First-principles data

Compound & Space group & System & Functional & Remark & Result & experiment \\
\hline
2H-tin(IV) sulfide & P$\bar{3}$m1 & -0.8% biaxial strain in the (0001) plane & PBE+D3(BJ) & - & calculated energy gap 1.31 eV & unstrained SnS2 (CdI2 type, berndtite, P-3m1): band gap = 2.2 eV \\
cesium potassium cadmium selenide (CsKCdSe$_{2}$) & P$\bar{4}$m2 & - & LDA & - & bulk elastic modulus 30 GPa & - \\
Al$_{3}$As$_{2}$Sb & P3m1 & - & SevenNet-l3i5 (machine-learned potential) & - & mean atomic volume 25.7 A^3/atom & - \\
ZnSnN2 & P3m1 & - & PBEsol & - & mean atomic volume 13.4 A^3/atom & - \\
SiZrO$_{4}$ & I$\bar{4}$m2 & - & GW (G₀W₀@PBE) & - & calculated energy gap 5.28 eV & SiZrO4 (I41/amd): band gap = 7.1 eV (estimate from synchrotron-excited luminescence spectra) \\
ruthenium cobalt nickel germanide (Ru$_{2}$CoNiGe$_{4}$) & R$\bar{3}$m & - & SevenNet-0 (machine-learned potential) & doubtful: it relaxed to a cell whose proportions differ from the given one's by over 8%; without LO-TO splitting & maximum zone-center phonon frequency (no LO-TO splitting) 184 cm^-1 & - \\
rock-salt RbH & Fm-3m & - & PBE & - & effective mass of electrons 0.48 m0 & - \\
CaF2-type cobalt disilicide & - & +1.6% biaxial strain in the (001) plane, other dimensions held & MACE-MPA-0 (machine-learned potential) & without LO-TO splitting & maximum zone-center phonon frequency (no LO-TO splitting) 306 cm^-1 & - \\
tantalum niobium nitride (TaNbN) & Cm & - & PBE & - & E$_{form}$ -0.95 eV per atom & - \\
AgCo3 & Pmmm & on the lattice of FeCo3 & PBEsol & - & ⟨d$_{NN}$⟩ 2.324 angstrom; average distance from the Ag site to its 12 nearest neighbors 2.509 angstrom & - \\
lead cadmium sulfide (PbCdS$_{2}$) & P3m1 & at 0.5 GPa & PBE & - & effective mass of electrons 0.42 m0 & - \\
monoclinic Nb$_{6}$C$_{5}$ & - & +4.5% biaxial strain in the (010) plane & PET-OMat-S (machine-learned potential) & - & E$_{strain}$ 65.64 meV per atom; mean in-plane stress (negative in compression) 17.57 GPa & - \\
10H-zinc(II) sulfide & - & +1.5% biaxial strain in the (0001) plane & PET-MAD-S 1.6+D3(BJ) (machine-learned potential) & - & E$_{strain}$ 4.174 meV per atom; mean in-plane stress (negative in compression) 2.273 GPa & - \\
SrCaCd4P4 & C2/m & - & r2SCAN & - & E$_{form}$ -0.73 eV per atom & - \\
Ge$_{4}$WPbO$_{8}$ & P2/m & - & PBEsol & - & average distance from the Pb site to its 6 nearest neighbors 2.521 angstrom & - \\
Ge$_{5}$Si$_{9}$ & R3m & -1.5% uniaxial strain along [0001] & GFN1-xTB (tight binding) & - & E$_{strain}$ 2.097 meV per atom; uniaxial stress (tension positive) -1.965 GPa & - \\
ordered CuTa$_{0.5}$Nb$_{0.5}$O$_{3}$ & R3 & at 6 GPa & PBEsol & - & lattice parameter a 5.127 angstrom; c-axis length 14.06 angstrom; density 7.737 g/cm3; ⟨d$_{NN}$⟩ 1.952 angstrom & - \\
SnSi5 & Imm2 & - & PBE & - & effective mass of electrons 0.27 m0 & - \\
ordered In$_{0.5}$Ga$_{0.5}$As & P3m1 & - & PBEsol & - & mean atomic volume 25.4 A^3/atom & - \\
CaHfTa2O8 & P2 & -1.6% uniaxial strain along [001] & HSE06@PBE & - & calculated E$_{g}$^dir 5.984 eV & - \\
ordered Hf$_{0.5}$Ti$_{0.5}$O$_{2}$ & P$\bar{4}$2$_{1}$m & +6.75% shear strain between [100] and [001] & PBE & - & E$_{strain}$ 17.39 meV per atom; shear stress component 6.979 GPa & - \\
La$_{2}$NBr$_{3}$ & Ibam & at 3 GPa & SevenNet-0+D3(BJ) (machine-learned potential) & - & mean atomic volume 24.9 A^3/atom & - \\
ordered W$_{0.5}$Mo$_{0.5}$SSe & P$\bar{6}$m2 & +1% uniaxial strain along [1-100], other dimensions held & r²SCAN+D3(BJ) & - & ⟨d$_{NN}$⟩ 2.469 angstrom; minimum distance from Mo to its nearest neighbors 2.418 angstrom; longest Mo bond length in the first coordination shell 2.426 angstrom & - \\
hcp tin & - & - & PBEsol & - & electronic DOS in a window of about ±0.2 eV centered on the Fermi energy 0.499 states/eV per atom; average Fermi velocity 12.88 10⁵ m/s; E − E(diamond structure) 3.82 meV per atom & - \\